compound	space group	system	theory	remark	result	lab value
hafnium titanate (HfTiO₄)	P2₁/m	-	PBE	doubtful	electron effective mass 2.49 electron masses	-
Al₄SbPAs₂	Pm	biaxially strained by -1% in the (001) plane	PET-OMat-S (machine-learned potential)	-	energy relative to the unstrained cell 2.181 meV/atom; mean in-plane stress, positive in tension -1.443 GPa	-
Sn₂Ge₂SSe₃	R3̄m	biaxially strained by +0.8% in the (0001) plane	PBE	-	energy relative to the unstrained cell 0.872 meV/atom; mean in-plane stress, positive in tension 0.701 GPa	-
Pd-Mg compound Pd₂Mg₃	P3̄m1	-	PBEsol	-	computed band gap 0.0 eV	-
lead(II) zirconate (PbZrO₃)	Amm2	[010] axis strained uniaxially by +1.5%	HSE06@PBE	-	computed band gap 3.6 eV	-
TaGe2	P6222	+1% uniaxial strain along [0001]	PBE	-	computed band gap 0.0 eV	unstrained TaGe2 (C40, P6222): band gap = 0 eV (a metal, no gap)
ZrSnGe₂O₈	Cmmm	-	PBEsol	without LO-TO splitting	highest zone-center phonon 785 cm⁻¹	-
B1 zirconium(III) nitride	-	[001] axis strained uniaxially by -2.4%	PBE	-	volume 12 Å³ per atom	unstrained ZrN (Fm-3m): volume = 11.99 Å³/atom (diffraction)
ReSSe	P6̄m2	-	PBE+D3(BJ)	without LO-TO splitting	highest zone-center phonon 343 cm⁻¹	-
HfTiC (hafnium titanium carbide)	R3m	-	PBE	-	lattice constant a 3.199 Å; lattice constant c 15.06 Å; density 8.898 g/cm³; mean distance to the nearest neighbour 2.175 Å; shortest distance from Hf to its first shell of neighbours 2.271 Å; longest distance from Hf to its first shell of neighbours 2.271 Å	-
BaSrTiRuO₆	P4mm	biaxially strained by -2.25% in the (110) plane	PBE	-	density of states within about 0.2 eV of the Fermi level 0.383 states/eV per atom; energy relative to the unstrained cell 14.32 meV/atom; mean in-plane stress, positive in tension -8.050 GPa	-
Si5C4Ge	R3m	at 7.5 GPa	GFN1-xTB (tight binding)	-	density of states within about 0.2 eV of the Fermi level 0.170 states/eV per atom	-